| Crystal | Space group | System | Functional | Remark | Result | measured |
|---|---|---|---|---|---|---|
| Ge2Ga2S5 | #164 | - | rev-vdW-DF2 | - | volume per atom 19.3 Å^3/atom | - |
| InTeI | #14 | - | PBE+D3(BJ) | - | ⟨d_NN⟩ (In site, 4-fold coordination) 2.895 Å | - |
| ZrTiO4 | Pmma | -0.75% uniaxial strain along [010] | DFT (PBEsol) | - | electron band mass 0.71 m0 | - |
| TiAl2 | #139 | - | DFT (PBEsol) | - | density of states within about 0.2 eV of the Fermi energy 0.513 states/eV per atom; average electron speed at the Fermi level 4.469 10⁵ m/s; polarization-averaged intraband plasma energy 4.693 eV; basal-plane Drude plasma energy ħω_p 4.856 eV; c-axis unscreened plasma energy 4.349 eV; mean ρ_0 × λ over crystal directions 12.77 10⁻¹⁶ Ω m² | - |
| eta-AuSn4 | #68 | -0.75% biaxial strain in the (010) plane | r2SCAN meta-GGA | - | volume per atom 25.3 Å^3/atom | unstrained AuSn4 (Aea2): volume = 24.84 Å³/atom (diffraction) |
| Hf2CoCu | #123 | on the lattice of Ti2CoCu | r2SCAN meta-GGA | - | net magnetization 0.13 μ_B/atom | - |
| Bi3SbTe6 | - | nanosheet | HSE06 hybrid DFT | - | electron affinity χ 4.27 eV | - |
| Y6NiI10 | P-1 | +0.75% uniaxial strain along [001] | DFT (PBEsol) | - | energy relative to the unstrained structure 0.256 meV atom⁻¹; uniaxial stress (+ tensile, − compressive) 0.322 GPa | - |
| InBNSb | #8 | - | DFT (PBEsol) | doubtful: it relaxed to a cell whose proportions differ from the given one's by over 8% | density of states within about 0.2 eV of the Fermi energy 0.332 states/eV per atom; average electron speed at the Fermi level 6.872 10⁵ m/s | - |
| TiAgSi2 | P4/nmm | - | PET-OMAD-S (machine-learned potential) | - | elastic constant C44 75.43 GPa | - |
| CaMn2Sb2 | #164 | - | DFT (PBE) | doubtful | density of states within about 0.2 eV of the Fermi energy 0.276 states/eV per atom | - |
| RbSrBr2I | P4/mmm | - | DFT (PBE) | - | density ρ 3.281 g/cm3; mean nearest-neighbor separation 3.288 Å; a-axis lattice constant 5.971 Å; c-axis length 6.527 Å; ⟨d_NN⟩ (Sr site, 6-fold coordination) 3.078 Å | - |